crystal  space group  system  theory  remark  result  measured
rhombohedral BaO₃Ti  -  -1.5% uniaxial strain along [0001]  DFT (PBEsol)  -  V/N 13 Å^3/atom  unstrained BaO3Ti (R3m): volume 12.84 Å³/atom (diffraction)
CoFe₂Ni  P2/m  -2% uniaxial strain along [010]  DFT (PBEsol)  -  total magnetic moment per atom 1.9 μ_B/atom  -
HfMg₄O₈Si  C2/m  -  DFT (PBE)  -  electron band mass 0.42 m_0  -
F₆Li₂Ti  P4₂/mnm  -0.5% uniaxial strain along [100]  DFT (PBE)  -  lowest zone-centre optic mode frequency (negative when imaginary) 76.41 cm⁻¹; mean electronic dielectric constant ε_∞ 2.427; directionally averaged long-wavelength refractive index 1.558  -
B₄CoNi₃  Pm  -  WC  -  V/N 8 Å^3/atom  -
MgZn4SeTe4  Imm2  -2.4% uniaxial strain along [001]  DFT (PBE)  -  directionally averaged hole effective mass (harmonic mean) 0.239 m_0; energy relative to the unstrained structure 1.955 meV/atom; tension-positive uniaxial stress -0.834 GPa  -
ordered AlP₀.₅As₀.₅  R3m  -  RPBE  doubtful: it includes the strain energy of another functional's geometry  E_form -0.5 eV per atom  -
hexagonal CdS  -  -  DFT (r2SCAN)  -  calculated minimum direct band gap 1.408 eV  band gap 2.5 eV (298 K)
HfO₂  P4₂/nmc  +1.6% uniaxial strain along [100]  MACE-MPA-0 (machine-learned potential)  -  V/N 11 Å^3/atom  unstrained HfO2 (P21/c): volume 11.53 Å³/atom (diffraction)
ordered In₀.₅Ga₀.₅As  Cm  -2.4% uniaxial strain along [100]  DFT (PBE)  -  energy relative to the unstrained structure 3.995 meV/atom; tension-positive uniaxial stress -1.956 GPa  -
AgNbS₃  R3c  +3.6% uniaxial strain along [1-100], other dimensions held  HSE06@PBE  -  calculated minimum direct band gap 1.261 eV  -
Br₂CsIPb  P4/mmm  +1.6% biaxial strain in the (100) plane  PBE+D3  -  energy relative to the unstrained structure 3.541 meV/atom; average in-plane stress (tensile positive) 0.749 GPa  -